Computed values

hybrid DFT (HSE06) gives Y2Se3 (Fddd, no. 70) a frequency of the highest optical mode at Γ in the computed cell of 231.0 1/cm.

rVV10 gives ordered In0.5Ga0.5SeI (P1, no. 1) a frequency of the highest optical mode at Γ in the computed cell of 238.4 1/cm and an alloy formation enthalpy from the C2/m parent compounds GaSeI and InSeI of 10.72 meV/atom.

PET-OMat-S (machine-learned potential) gives AuCrS2 (R-3m, no. 166) (-1% biaxial strain parallel to (10-10)) a frequency of the highest optical mode at Γ in the computed cell of 426.6 1/cm, a strain energy E_s of 2.643 meV/atom and a half-trace of the in-plane stress tensor (compression negative) of -2.179 GPa.

DFT (r2SCAN) predicts that cubic LaAlO3 (Pm-3m, no. 221) has a frequency of the highest optical mode at Γ in the computed cell of 786.8 1/cm.

Experiment gives MnTe (P63/mmc) an ordered moment of 4.62 μB (for Mn, at 2 K, by neutron diffraction, on a single crystal). PBE0-1/3 predicts that MnTe (Cmc21) (+1.6% uniaxial strain along [100]) has a frequency of the highest optical mode at Γ in the computed cell of 190.3 1/cm, a maximum local spin moment of 4.676 μB, a strain energy E_s of 0.943 meV/atom and a uniaxial stress (+ tensile, − compressive) of 0.580 GPa.

DFT (r2SCAN) gives SnGe2SeTeS (Cm) (remark: doubtful: it relaxed to a cell whose proportions differ from the given one's by over 8%) a frequency of the highest optical mode at Γ in the computed cell of 277.5 1/cm and an alloy formation enthalpy from the P3m1 parent compounds SnGe2SeTe2 and SnGe2SeS2 of 12.50 meV/atom.

DFT-PBEsol gives K2CaCdBi2 (P-4m2, no. 115) a frequency of the highest optical mode at Γ in the computed cell of 192.6 1/cm.

DFT (r2SCAN) predicts that Zn2SiTe4 (I-42m) has a frequency of the highest optical mode at Γ in the computed cell of 353.5 1/cm.